Calculated properties

Task: estimate the DFT-r2SCAN result for rock-salt zirconium carbide (Fm$\bar{3}$m, No. 225).
Answer: cell volume per atom 13 Å³ per atom
In the lab, ZrC (Fm-3m) shows a volume of 12.98 Å³/atom (298 K, diffraction).

Q: What does DFT-PBE give for the (001) surface plane of lanthanum niobate (I4$_{1}$/a, No. 88) (5.7-Å-thick slab)?
A: The computed smallest direct gap is 4.218 eV.
Measurements on bulk LaNbO4 (monoclinic fergusonite, C2/c) find a band gap of 4.35 eV (powder, UV-vis diffuse reflectance).

Task: estimate the DFT-r2SCAN result for substitutional manganese on the tantalum site (MnTa) in TaSiAs (P4/nmm, No. 129) (1 in every 8 substituted).
Answer: length of lattice vector a 3.500 Å, c-axis lattice parameter 7.847 Å, average distance from the dopant site to its 9 nearest neighbors 2.665 Å and per-atom volume change ΔV/V$_{0}$ -0.517 %

Q: What does PET-OMat-S (machine-learned potential) give for the (001) surface plane of CdSb$_{4}$ (P2$_{1}$/c, No. 14) (18.1-Å-thick slab)?
A: The surface energy γ is 0.3 J m⁻².

Task: estimate the DFT (LDA) result for the (11-20) surface of PtSeTe (P3m1) (7.8 Å film) (remark: doubtful: it includes the strain energy of another functional's geometry).
Answer: surface energy γ 1.1 J m⁻²

Q: What does DFT-PBEsol give for h-tungsten trioxide (P6/mmm, No. 191)?
A: The Voigt–Reuss–Hill shear modulus is 117.3 GPa, the aggregate Young's modulus Y (VRH) is 290.9 GPa, the elastic tensor component C$_{11}$ is 390.2 GPa, the elastic tensor component C$_{12}$ is 91.44 GPa, the elastic tensor component C$_{13}$ is 32.45 GPa and the elastic tensor component C$_{33}$ is 596.6 GPa.

Q: What does HSE03 give for hexagonal lanthanum oxysulfide?
A: The computed largest gap near E$_{F}$ is 3.946 eV and the computed E$_{gap}$ (HOMO-LUMO) is 3.946 eV.

Q: What does PET-MAD-S 1.6 (machine-learned potential) give for the (110) surface plane of TiHfN$_{2}$ (P4/mmm, No. 123) (6.6-Å-thick slab)?
A: The surface energy γ is 1.4 J m⁻².

Q: What does DFT-PBE give for Ag substituting for Mg (next to 12 Mg) in LiMg2 (P-3m1) (1 in 16) (remark: doubtful)?
A: The substitution energy E$_{sub}$ is -0.3 eV.

Task: estimate the DFT-PBEsol result for the (11-20) surface of Al2BAs3 (P3m1) (9.5 Å film).
Answer: surface energy γ 0.6 J m⁻²

Q: What does PBE+rVV10L give for the (001) surface of ZrSi2 (Cmcm) (11.0 Å film)?
A: The vacuum work function is 4.3 eV.
Measurements on ZrSi2 (Cmcm) find a work function of 3.95 eV.

Q: What does DFT-PBEsol give for Sc$_{5}$Y$_{3}$N$_{8}$ (Cmm2, No. 35) (remark: doubtful: it includes the strain energy of another functional's geometry)?
A: The E$_{form}$ is -2.0 eV per atom.

Task: estimate the SevenNet-0 (machine-learned potential) result for ilmenite-type zinc metastannate.
Answer: cell volume per atom 12 Å³ per atom

Q: What does DFT-r2SCAN give for Mg6SiGe2 (Immm) (remark: doubtful: it includes the strain energy of another functional's geometry)?
A: The E$_{form}$ is -0.3 eV per atom.

Q: What does LAK give for a neutral tellurium vacancy (VTe) in NaSbTe$_{2}$ (R$\bar{3}$m, No. 166) (28-atom supercell, elemental reference states) (remark: doubtful: it includes the strain energy of another functional's geometry)?
A: The defect formation enthalpy ΔH$_{f}$ is 1.6 eV.

Task: estimate the DFT-PBEsol result for Ga substituting for Si in orthorhombic PtSi (Pnma) (25% Ga).
Answer: length of lattice vector a 5.577 Å, b lattice parameter 3.585 Å, c-axis lattice parameter 6.014 Å, average distance from the dopant site to its 8 nearest neighbors 2.633 Å and per-atom volume change ΔV/V$_{0}$ 0.927 %